{"compound": "2H-SiC(101̄0)", "system": "13.3 Å film, hydrogen-capped", "method": "HSE06 hybrid DFT", "ionisation energy [eV]": 5.53}
{"compound": "Mg2PBr", "space_group": "R3m", "system": "(11-20) surface, 8.5 Å film", "method": "DFT (PBE)", "ionisation energy [eV]": 5.22}
{"compound": "ordered Sn₀.₅Si₀.₅(100)", "space_group": "Pmma, no. 51", "system": "4.2 Å film, hydrogen-capped", "method": "DFT (PBE)", "ionisation energy [eV]": 3.99}
{"compound": "GeCr₂SiSe₆", "system": "freestanding sheet", "method": "DFT-LDA", "remark": "doubtful", "ionisation energy [eV]": 5.82}
{"compound": "zinc-blende GaP(110)", "system": "3.9 Å film", "method": "DFT (PBEsol)", "ionisation energy [eV]": 5.57, "measured": "ionisation energy 6.01 eV ((110) face)"}
{"compound": "MnBiSbTe4", "space_group": "R3m", "system": "sheet, 1 layer", "method": "r2SCAN meta-GGA", "ionisation energy [eV]": 4.70}
{"compound": "AlGaNAs(112̄0)", "space_group": "P3m1, no. 156", "system": "10.6 Å film", "method": "PBEsol+D3(BJ)", "ionisation energy [eV]": 4.48}
{"compound": "Sc₂InBN₄(010)", "space_group": "Cm, no. 8", "system": "6.9 Å film", "method": "DFT (PBEsol)", "remark": "doubtful: the cells may differ in a second way, such as a distortion that only some of them made, so their differences needn't come from the stated change", "ionisation energy [eV]": 4.05}
{"compound": "MoSeS", "space_group": "Pm, no. 6", "system": "freestanding sheet, 1 layer", "method": "HSE06@PBE", "ionisation energy [eV]": 5.68}
{"compound": "CaHF(110)", "space_group": "F4̄3m, no. 216", "system": "7.6 Å film", "method": "DFT (PBE)", "ionisation energy [eV]": 4.92}
{"compound": "Al2NP", "space_group": "P3m1", "system": "(11-20) surface, 3.5 Å film", "method": "PBE+D3", "ionisation energy [eV]": 5.70}
{"compound": "GeSiO4", "space_group": "I41md", "system": "(110) surface, 6.5 Å film", "method": "HSE06 hybrid DFT", "ionisation energy [eV]": 9.73}
{"compound": "AlInHgO₄(112̄0)", "space_group": "R3m, no. 160", "system": "8.4 Å film", "method": "DFT (PBE)", "ionisation energy [eV]": 6.29}
{"compound": "ordered In₀.₅Ga₀.₅P(112̄0)", "space_group": "P3m1, no. 156", "system": "8.0 Å film", "method": "HSE06@PBE", "ionisation energy [eV]": 5.82}
{"compound": "ZrO₂", "system": "(100)-oriented film, about 10 Å thick", "method": "r2SCAN meta-GGA", "ionisation energy [eV]": 7.63}
{"compound": "ordered Ga₀.₂Al₀.₈As(100)", "space_group": "Imm2, no. 44", "system": "6.1 Å film", "method": "DFT (PBE)", "ionisation energy [eV]": 5.29}
{"compound": "BN", "space_group": "Fmm2, no. 42", "system": "freestanding sheet, 1 layer", "method": "DFT (PBE)", "ionisation energy [eV]": 5.82}
{"compound": "In2SeS", "space_group": "P-3m1", "system": "sheet, 2 layers", "method": "PBE+D3(BJ)", "ionisation energy [eV]": 5.95}
{"compound": "AlCoO₃(112̄0)", "space_group": "R3̄, no. 148", "system": "4.8 Å film", "method": "DFT (PBEsol)", "ionisation energy [eV]": 5.95}
{"compound": "ZnScInO₄(112̄0)", "space_group": "R3m, no. 160", "system": "6.8 Å film", "method": "DFT (PBEsol)", "ionisation energy [eV]": 5.50}
{"compound": "NbTaSc₂O₈(001)", "space_group": "Immm, no. 71", "system": "10.3 Å film", "method": "DFT (PBEsol)", "ionisation energy [eV]": 7.07}
{"compound": "ordered W₀.₅Mo₀.₅Te₂", "space_group": "Pmma, no. 51", "system": "freestanding sheet, 2 layers", "method": "revTPSS", "ionisation energy [eV]": 4.80}
{"compound": "Ga₂Al₄Te₃Se₃", "system": "freestanding sheet", "method": "DFT-LDA", "remark": "doubtful", "ionisation energy [eV]": 5.19}
{"compound": "Zn₂PI(112̄0)", "space_group": "P3m1, no. 156", "system": "4.0 Å film", "method": "PBE0@PBE", "ionisation energy [eV]": 6.82}
{"compound": "MgCdZnTe3", "space_group": "P63mc", "system": "(10-10) surface, 3.9 Å film", "method": "revPBE", "ionisation energy [eV]": 5.22}
{"compound": "α-GeTe(112̄0)", "space_group": "R3m, no. 160", "system": "16.9 Å film", "method": "RPBE", "ionisation energy [eV]": 4.64}
{"compound": "rutile TiO₂(001)", "space_group": "P4₂/mnm, no. 136", "system": "4.5 Å film", "method": "DFT (PBEsol)", "ionisation energy [eV]": 5.46, "measured": "ionisation energy 7.36 eV (single crystal, (001) face, photoelectron spectroscopy)"}
{"compound": "ordered Sc₀.₈Al₀.₂N(110)", "space_group": "I4/mmm, no. 139", "system": "8.8 Å film", "method": "DFT (PBEsol)", "ionisation energy [eV]": 3.59}
{"compound": "monoclinic NaOH(010)", "system": "6.7 Å film", "method": "r2SCAN meta-GGA", "ionisation energy [eV]": 4.41}
{"compound": "ordered MoS₀.₅Se₁.₅", "space_group": "P2₁/m, no. 11", "system": "freestanding sheet, 1 layer", "method": "PBE+D3(BJ)", "remark": "doubtful", "ionisation energy [eV]": 5.26}
{"compound": "In₂S₃", "space_group": "R3̄m, no. 166", "system": "freestanding sheet, 2 layers", "method": "revPBE+D3", "ionisation energy [eV]": 6.60}
{"compound": "WMoS2Se2", "space_group": "Cm", "system": "sheet, 3 layers", "method": "r2SCAN+D3(BJ)", "ionisation energy [eV]": 5.26}